Simulation summary

ZrCoCuAl (F-43m); DFT (r2SCAN); average volume per atom 14.7 Å^3/atom
Mn2Au3Al3 intermetallic (P63/mcm); DFT (r2SCAN); average volume per atom 17.2 Å^3/atom
C6H4F2O (P212121); r2SCAN+rVV10; average volume per atom 9.7 Å^3/atom; vs experiment: volume = 10.61 Å³/atom (298 K, diffraction)
Rb2Sc2NpS6 (rubidium scandium neptunium sulfide) (C2/m); r2SCAN+rVV10; average volume per atom 27.0 Å^3/atom
YZr3Ir2 intermetallic (Pmc21); DFT (r2SCAN); average volume per atom 21.4 Å^3/atom
Ni2B (C2/m); DFT (r2SCAN); average volume per atom 8.9 Å^3/atom; vs experiment: Ni2B (I4/mcm): volume = 8.82 Å³/atom (diffraction)
HfFeGe (hafnium iron germanide) (P-62m); DFT (r2SCAN); average volume per atom 15.6 Å^3/atom
Y2Pt4InGa3 (P-4m2); DFT (r2SCAN); average volume per atom 18.9 Å^3/atom
K4Ce3AcSe8 (potassium cerium actinium selenide) (R-3m); r2SCAN+rVV10; average volume per atom 31.8 Å^3/atom
ScNi3Si2 (scandium nickel silicide) (C2/m); DFT (r2SCAN); average volume per atom 13.0 Å^3/atom
RuIr5 intermetallic (Cmmm); DFT (r2SCAN); average volume per atom 14.1 Å^3/atom
DyNiGe2 (dysprosium nickel germanide) (Immm); DFT (r2SCAN); average volume per atom 17.4 Å^3/atom; vs experiment: volume = 18.22 Å³/atom (293 K, diffraction)